DFT results

Crystal, Space group, Case, Functional, Remark, Result, experimental value
In₂Ga₂AlAs₅, "Cm, #8", -, LDA, -, electron band mass 0.03 m_0, -
half-Heusler YPtSb, -, "Co on the Pt site (Co_Pt), 1-in-16 replacement", PBEsol, -, calculated width of the largest electronic gap close to EF 0.444 eV; calculated highest occupied to lowest unoccupied eigenvalue gap 0.000 eV, undoped YPtSb (F-43m): band gap 0.16 eV (high-temperature resistivity)
HfTe₂, "P3̄m1, #164", "isolated sheet, 5-layer-thick film", PBE+D3(BJ), -, energy of cleavage 0.55 J/m², -
ZrTiSi2, Pmc21, "(010) surface, 15.5 Å film", PBE, -, density of states within about 0.2 eV of the Fermi energy 0.637 states/eV per atom, -
cubic spinel CdIn₂O₄, -, "neutral antisite In on the Cd sublattice (In_Cd), 28 atoms per supercell", PBEsol, -, "avg. 1NN radial relaxation around the defect (+ outward, − inward) -0.069 angstrom; largest displacement magnitude among host-lattice atoms 0.070 angstrom", -
Si₃C, "P4̄m2, #115", "neutral Si vacancy defect (v_Si) (next to 2 C), 32 atoms per supercell", PBE, -, density of states within about 0.4 eV of the Fermi energy 0.205 states/eV per atom, -
FeSeS, "Pmn2₁, #31", "(100) surface, t_film = 8.6 Å", PBE, doubtful, electron work function 4.96 eV, -
Si₂CGe, "P3m1, #156", "(112̄0) surface, t_film = 7.0 Å", PBEsol, -, average nearest-neighbor distance 1.982 angstrom; film thickness (nucleus to nucleus) 6.886 angstrom; separation of the closest pair of atoms 1.801 angstrom, -
HfTi2N3, C2/c, -, PBEsol, -, cell length a 5.283 angstrom; unit cell dimension b 9.165 angstrom; lattice parameter c 5.290 angstrom; mass per unit volume 8.696 g/cm^3; average nearest-neighbor distance 2.130 angstrom; cell angle beta (conventional cell) 109.4 deg, -
Ag₂Sb₂Te₃Se, "I4/mmm, #139", -, r2SCAN, doubtful: the cell and its end members may not have kept one structure, ΔE_mix vs. P4/mmm AgSbTe₂ and P4/mmm AgSbSe₂ 9.368 meV per atom, -
TaWMo2S8, Pmm2, -, r2SCAN, -, density of states within about 0.4 eV of the Fermi energy 0.253 states/eV per atom, -
MgCdSe₂, "Pmn2₁, #31", "(100) surface, t_film = 8.5 Å", PBEsol, -, surface energy per unit area 0.41 J/m², -
zinc-blende GaN, -, -, PBEsol, -, cell volume per atom 11.4 Å³/atom, GaN (P63mc): volume 11.52 Å³/atom (diffraction)
Fe₄Ni, "I4/m, #87", -, PBE, -, density of states within about 0.2 eV of the Fermi energy 0.879 states/eV per atom; electron spin polarization in an energy window around EF -53.13 %; max. atomic spin moment ms 2.602 μ_B, -
α-GeSe, -, "isolated sheet, 2-layer-thick film", rev-vdW-DF2, -, calculated E_gap 1.01 eV, "GeSe (Pnma): band gap 1.26 eV (nanostructure, 4 layers, diffuse reflectance)"
ZrSiC₂, "Pmc2₁, #26", -, PBE, -, mass per unit volume 4.574 g/cm^3; average nearest-neighbor distance 1.960 angstrom; average distance from Si to its 4 nearest neighbors 1.923 angstrom; average distance from Zr to its 4 nearest neighbors 2.213 angstrom, -